Calculated properties

Tl2InGaSe4 (space group I-42m) by r²SCAN -> atomic volume 28 Å^3/atom
Sn3SiO8 (space group Immm, #71) by PBEsol -> atomic volume 11 Å^3/atom
3R-MoSeS (space group R3m) by PBE+D3(BJ) -> atomic volume 18 Å^3/atom
PtPd2Ni3Si3 (platinum palladium nickel silicide) (space group Amm2, #38) by MACE-MPA-0 (machine-learned potential) -> atomic volume 13 Å^3/atom
reidite (ZrSiO4) (space group I41/a) by PET-MAD-S 1.6 (machine-learned potential) -> atomic volume 10 Å^3/atom [expt.: volume = 10.09 Å³/atom (diffraction)]
ScAlN2 (scandium aluminum nitride) (space group P4/mmm, #123) by r2SCAN+rVV10 -> atomic volume 10 Å^3/atom
In2PSb (space group P3m1) by PET-OMAD-S (machine-learned potential) -> atomic volume 30 Å^3/atom
LaTaO4 (lanthanum tantalum oxide) (space group P2/c, #13) by r2SCAN+rVV10 -> atomic volume 14 Å^3/atom [expt.: LaTaO4 (Cmc21): volume = 13.72 Å³/atom (diffraction)]
intermetallic HfVZn6 (space group P4/mmm, #123) by PET-MAD-S 1.6 (machine-learned potential) -> atomic volume 15 Å^3/atom
YCl (yttrium chloride) (space group R-3m, #166) by r2SCAN+D3(BJ) -> atomic volume 28 Å^3/atom
ZnSnSb2 (zinc tin antimonide) (space group P-4m2, #115) by PBEsol -> atomic volume 26 Å^3/atom
cubic BP by optB88-vdW -> atomic volume 12 Å^3/atom [expt.: volume = 11.77 Å³/atom (diffraction)]
Janus SnSSe by PET-OMat-S+D3(BJ) (machine-learned potential) -> atomic volume 24 Å^3/atom
alpha-PbO2 (space group Pbcn) by PBEsol -> atomic volume 14 Å^3/atom [expt.: volume = 13.49 Å³/atom (diffraction)]
HfZrGeSi3 (space group C2) by PET-OMat-S (machine-learned potential) -> atomic volume 17 Å^3/atom
Ag4WO4 (silver tungsten oxide) (space group I4/mmm, #139) by LDA -> atomic volume 13 Å^3/atom
Pt2CuZn (space group Fm-3m) by MACE-MPA-0 (machine-learned potential) -> atomic volume 14 Å^3/atom
Ta3NbAs6P2 (space group Cm) by PBE -> atomic volume 18 Å^3/atom
Mg3SSe2 (space group P-3m1, #164) by PBEsol -> atomic volume 19 Å^3/atom
Al4NAs2Sb (space group Pmm2) by r²SCAN -> atomic volume 20 Å^3/atom
Bi4Sb4S6TeSe5 (space group Pm, #6) by PBE+D3(BJ) -> atomic volume 26 Å^3/atom
SnGe (space group Pmma) by PBE -> atomic volume 30 Å^3/atom
SnGe5 (tin germanide) (space group C2/m, #12) by SevenNet-0 (machine-learned potential) -> atomic volume 26 Å^3/atom
hexagonal graphite (C) by LDA -> atomic volume 9 Å^3/atom [expt.: volume = 8.82 Å³/atom (diffraction)]